DFT results

With r2SCAN, we obtain for rhombohedral Cd2BaLi2Ge2 [R-3m] a cell volume per atom of 22.9 A^3/atom.

With PET-MAD-S 1.6 (machine-learned potential), we obtain for orthorhombic Al3Ru4Nb [Cmmm] ((100) in-plane biaxial strain of -1.6%) a cell volume per atom of 13.7 A^3/atom.

With rMS-RPBEl, we obtain for trigonal ZnMg2O3 [P-3m1] a cell volume per atom of 9.8 A^3/atom.

Calculations on CeIrAl4Ga2 [P4/mmm] (at 3 GPa) with PBEsol yield a cell volume per atom of 17.6 A^3/atom.

With SevenNet-0 (machine-learned potential), we obtain for AsSO [I4/mmm] a cell volume per atom of 15.5 A^3/atom.

With r2SCAN50, we obtain for KGaBiH [P3m1] a cell volume per atom of 25.4 A^3/atom.

With PET-OMat-S (machine-learned potential), we obtain for tetragonal Al4Ni2PtCo [I4mm] a cell volume per atom of 12.7 A^3/atom.

With GFN1-xTB (tight binding), we obtain for Ge3Si3C4 [Imm2] a cell volume per atom of 13.9 A^3/atom.

Calculations on C7H8N4Te [P21] with HSE06+D3 yield a cell volume per atom of 11.2 A^3/atom.

Calculations on monoclinic Pt3Fe4Mn [Pm] ((001) in-plane biaxial strain of +1%) with SevenNet-0 (machine-learned potential) yield a cell volume per atom of 13.0 A^3/atom.

When Ag2Ca (Imma) is measured, the volume is 23.05 Å³/atom (diffraction). Calculations on hexagonal Ag2Ca [P6/mmm] with HSE06 yield a cell volume per atom of 24.5 A^3/atom.

Calculations on tetragonal NiBa2As2 [I4/mmm] with r2SCAN yield a cell volume per atom of 34.2 A^3/atom.

Experimentally, unstrained CsPbBr3 (Pm-3m) has a volume of 40.45 Å³/atom (diffraction). With PET-OMAD-S (machine-learned potential), we obtain for cubic CsPbBr3 [Pm-3m] (-1.5% uniaxial strain along [001]) a cell volume per atom of 40.0 A^3/atom.

With HSE06, we obtain for tetragonal GaZn2LiS4 [I-42m] ((100) in-plane biaxial strain of -1.6%) a cell volume per atom of 19.6 A^3/atom.

Calculations on tetragonal CuPdV3 [I4mm] ((001) in-plane biaxial strain of +3%) with PET-OMat-S (machine-learned potential) yield a cell volume per atom of 13.8 A^3/atom.

Calculations on orthorhombic Mo5AlTi [Fmm2] with EAM (force field) yield a cell volume per atom of 16.2 A^3/atom.

Calculations on tetragonal CuPdNi2Mn2 [P4/mmm] with r2SCAN yield a cell volume per atom of 12.7 A^3/atom.

With r2SCAN, we obtain for rhombohedral Ga7PAs4Sb2 [R3m] a cell volume per atom of 24.1 A^3/atom.

Calculations on orthorhombic Ru4Hf3Ge4 [Immm] with PET-OMat-S (machine-learned potential) yield a cell volume per atom of 16.6 A^3/atom.

With PET-MAD-S 1.6 (machine-learned potential), we obtain for rhombohedral AlIn6As6P [R3m] a cell volume per atom of 27.2 A^3/atom.

As measured, IrSn (P63/mmc) has a volume of 19.05 Å³/atom (diffraction). With r2SCAN, we obtain for IrSn [P21/c] a cell volume per atom of 17.8 A^3/atom.

Calculations on cubic InLiLaCa [F-43m] with PBEsol yield a cell volume per atom of 28.4 A^3/atom.

Experimentally, Ta2SrBa3O9 (P63/mmc) has a volume of 16.34 Å³/atom (diffraction). Calculations on trigonal Ta2SrBa3O9 [P-3m1] with PBEsol yield a cell volume per atom of 15.4 A^3/atom.

Experiment gives C18H10F2N2O4 (P-1) a volume of 10.92 Å³/atom (293 K, diffraction). With r2SCAN+D3(BJ), we obtain for C18H10F2N2O4 [P-1] a cell volume per atom of 9.9 A^3/atom.